Calculated properties

C₁₀H₅ClO₃ [P1̄] was studied in r2SCAN + spin-orbit coupling, where its valence spin splitting equals 0.00 meV, its valence spin splitting coefficient α equals 0.00 eV Å, its conduction spin splitting equals 0.00 meV and its conduction spin splitting coefficient α equals 0.00 eV Å.
Ge [P4₂/mnm] was studied in DFT-r2SCAN, where its volume equals 26 Å³/atom. Measurements on Ge (Fd-3m) find a volume of 22.64 Å³/atom (298 K, diffraction).
Within DFT-r2SCAN, ScCoSi2 [Cmcm] is found to have a wavelength (dip in reflectance) of 560 nm and a reflectance (dip in reflectance) of 45 %.
Ru₅VSc₄ [P4/mmm] was studied in DFT-r2SCAN, where its interband ε2 (3 eV) equals 18 and its interband ε2 (5 eV) equals 13.
Within DFT-r2SCAN, LaRuP [P213] is found to have a unscreened plasma energy of free electrons of 2.16 eV, a lowest plasmon of 14.45 eV, a plasmonic quality −ε1/ε2 at 633 nm of 0.10, a sunlight absorbed by an opaque piece of 45 %, a daylight through a 10 nm film of 23 % and a mean interband ε2 from 800 to 2500 nm of 29.
Within DFT-r2SCAN, NpBiCeN₂ [I4mm] is found to have a states at Fermi level with spin-orbit coupling of 0.44 per eV per atom.
MoNi4Cu2 [Cmmm] was studied in DFT-r2SCAN, where its formation energy equals 0.1 eV/atom.
Within DFT-r2SCAN, Nb₂Hf₄C₃P₃ [C2/c] is found to have a resistivity times mean free path along worst axis of 47.5 ×10⁻¹⁶ Ω m².
InCoSr₂O₅ [Cmc2₁] was studied in DFT-r2SCAN, where its mean spins with what they induce (Co) equals 3.82 μB.
Within r2SCAN+rVV10 shifted to the HSE06 gap, SiAs [R3̄m] is found to have a calculated onset above band gap of 1.38 eV, an onset of direct absorption at 10 per μm of 2.73 eV, a direct absorption at 589 nm of 0.00 per μm and an efficiency of an ideal solar cell 0.5 μm thick by direct absorption of 5.2 %.
CoMn₃B₄ [Pm] was studied in DFT-r2SCAN, where its elastic constant (C44) equals 214 GPa, its elastic constant (C55) equals 159 GPa, its elastic constant (C66) equals 219 GPa, its elastic constant (C15) equals 4.5 GPa, its elastic constant (C25) equals 8.1 GPa and its elastic constant (C35) equals -1.6 GPa.
Within r2SCAN+rVV10, CsYCdSe3 [Cmcm] is found to have a formation energy of -1.6 eV/atom.
Within DFT-r2SCAN, Ga₂Mo₃Ti₃ [Pmm2] is found to have a formation energy of -0.3 eV/atom.
Within DFT-r2SCAN, MoW₄Nb [C2/m] is found to have a resistivity times mean free path along worst axis of 10.0 ×10⁻¹⁶ Ω m².
Ca₂Ge₂Si [C2/m] was studied in DFT-r2SCAN, where its elastic constant (C44) equals 45.6 GPa, its elastic constant (C55) equals 33.8 GPa, its elastic constant (C66) equals 30.1 GPa, its elastic constant (C15) equals -14.1 GPa, its elastic constant (C25) equals 4.2 GPa and its elastic constant (C35) equals -11.6 GPa.
V₂PaSr₃O₉ [P1] was studied in r2SCAN+U, where its nearest neighbours (V–O) equals 1.81 Å, its nearest neighbours (Pa–O) equals 2.12 Å and its nearest neighbours (Sr–O) equals 2.56 Å.
Ti₂LiO₄ [C2/m] was studied in r2SCAN+U, where its formation energy equals -3.0 eV/atom.
VO₂F [P1] was studied in r2SCAN + spin-orbit coupling, where its valence spin splitting equals 0.00 meV and its conduction spin splitting equals 3 meV.
Pt₃Ba₄ [I4̄3d] was studied in DFT-r2SCAN, where its reflectance (450 nm) equals 31 %, its reflectance (550 nm) equals 34 %, its reflectance (633 nm) equals 26 % and its reflectance (650 nm) equals 34 %.
SrCO₃ [P2₁/m] was studied in DFT-r2SCAN, where its calculated least direct gap equals 5.38 eV.
Within r2SCAN+rVV10, Na₂FrAsS₄ [I4̄2m] is found to have an electron mass (in the ab plane) of 1.1 m_e and an electron mass (along c) of 0.68 m_e.
Within DFT-r2SCAN, Co₅Fe₅Mo₂Y [P1̄] is found to have a mean Bader basin volume (Y) of 14.2 Å³, a mean Bader basin volume (Mo) of 15.0 Å³, a mean Bader basin volume (Fe) of 12.2 Å³ and a mean Bader basin volume (Co) of 13.5 Å³.
Zn₃Co₂Y [Imma] was studied in DFT-r2SCAN, where its magnetisation equals 0.31 T and its spin polarisation at Fermi level equals 15 %.
Within DFT-r2SCAN, ZnCu₄NiMg₂ [P4/mmm] is found to have a field gradient Vzz (Ni) of -2.05 ×10²¹ V/m², a field gradient's asymmetry (Ni) of 0.00, a quadrupole coupling size (Ni) of 8.03 MHz, a highest NQR line (Ni) of 4.02 MHz, a field gradient Vzz (Cu) of -2.17 ×10²¹ V/m² and a field gradient's asymmetry (Cu) of 0.09.